Calculated properties

1. RuNi2Cu2 intermetallic (R-3m), (10-11) slab, film thickness 8.8 Å: LDA (remark: doubtful: it includes the strain energy of another functional's geometry) E_surf 2.60 J/m2
2. NbV3Mo2Si4 (Amm2): r²SCAN volume per atom 13.9 Å³ per atom
3. Ta3Mo5 intermetallic (P4/mmm): HSE near-Fermi-level density of states (DOS, window half-width ≈ 0.4 eV) 0.466 states/eV per atom
4. Ge8S3Se5 (P1), neutral interstitial Ge (Ge_i), periodic cell with 32 atoms: rVV10 computed energy gap between occupied and unoccupied states 0.049 eV
5. hafnium niobium nitride (HfNbN2) (Pbcm), (100) slab, film thickness 12.2 Å: r²SCAN workfunction 4.06 eV
6. W3MoRu12 intermetallic (Pmm2), neutral Ru monovacancy (V_Ru) (site 5 of 8), 32-site supercell, all Δμ = 0 relative to the elemental phases: MACE-MPA-0 (machine-learned potential) formation energy E_f 2.81 eV
7. Cs2AsF5(100) surface (I4mm), film thickness 16.5 Å: HSE electron affinity (EA) 1.21 eV
8. CrPt4 (I4/m): HSE total magnetic moment per atom 0.59 μB/atom
9. NiTi (Pnma): PET-OMat-S (machine-learned potential) formation enthalpy -0.41 eV per atom; vs lab value: NiTi (phase not stated): formation enthalpy -0.348 eV/atom (298 K)
10. β′-Mg9Si5, Ru substituting for Si (Ru_Si) (site 1 of 3), 1 out of 10: r²SCAN ΔE_sub 1.95 eV
11. Pt2S2SeTe (P3m1), neutral H interstitial, 36-atom cell, from the pure elements: rVV10 formation energy E_f 0.39 eV
12. Sr3CaZn2 intermetallic (P4/mmm), neutral Sr monovacancy (V_Sr) (14-fold site), periodic cell with 24 atoms: HSE near-Fermi-level density of states (DOS, window half-width ≈ 0.4 eV) 0.777 states/eV per atom
13. Hf3ZrMo4Si4 (Pm): r²SCAN near-Fermi-level density of states (DOS, window half-width ≈ 0.4 eV) 0.418 states/eV per atom, HfMoSi–ZrMoSi mixing energy (Pnma endmembers as reference) 0.631 meV/atom
14. HfPtPd2 intermetallic (I4/mmm), (100) slab, film thickness 9.9 Å: r2SCAN+D3(BJ) computed E_gap 0.00 eV
15. Ti3Al intermetallic (I4/mmm), (100) slab, film thickness 5.9 Å: HSE12s workfunction 3.81 eV
16. strontium tin oxide (Sr2SnO4) (P4_2/ncm), Ce substituting for Sr (Ce_Sr), 1 out of 8: GGA-PBEsol lattice parameter a 5.855 angstrom, lattice constant c 12.33 angstrom, mean dopant–neighbour distance over the 7 closest atoms 2.525 angstrom, ΔV/V (per-atom volumes) 2.132 %
17. lanthanum antimonide (La2Sb) (P4/nmm): LDA (remark: doubtful: it includes the strain energy of another functional's geometry) formation enthalpy -0.88 eV per atom; vs lab value: La2Sb (I4/mmm): formation enthalpy -293.8 kJ/mol (300 K, direct-reaction isoperibol calorimetry)
18. LiSn3BiTe5 (R3m), (11-20) surface, 6.6 Å film: r²SCAN E_vac − E_VBM 4.82 eV
19. cadmium zinc sulfide (Cd4ZnS5) (Imm2), (100) slab, film thickness 4.0 Å: SG4 E_vac − E_VBM 5.91 eV
20. strontium phosphide (SrP) (P-62m), Se substituting for P (Se_P) (site 1 of 2), 1 out of 18: r²SCAN lattice parameter a 8.076 angstrom, lattice constant c 6.100 angstrom, average distance from the impurity site to its closest neighbour 2.786 angstrom, ΔV/V (per-atom volumes) 0.783 %
21. cesium barium cadmium sulfide (Cs2BaCd2S4) (C2/m): r²SCAN G_VRH 12.99 GPa, E_Hill 32.75 GPa, νH 0.261, longitudinal acoustic velocity (polycrystalline average) 3.059 km s⁻¹, aggregate shear-wave velocity VS 1.740 km s⁻¹, ΘD (elastic) 180.4 K
22. cadmium zinc telluride (Cd2ZnTe3) (P1), Cu substituting for Zn (Cu_Zn) (site 2 of 2), 1 out of 4: optB88-vdW (remark: doubtful: it includes the strain energy of another functional's geometry) ΔE_sub 1.12 eV
23. zirconium ruthenium silicide (Zr3Ru2Si4) (C2/m), (010) slab, film thickness 8.0 Å: GGA-PBEsol E_surf 2.27 J/m2
24. VCr2Mn intermetallic (I4/mmm), (100) slab, film thickness 10.0 Å: HSE workfunction 4.95 eV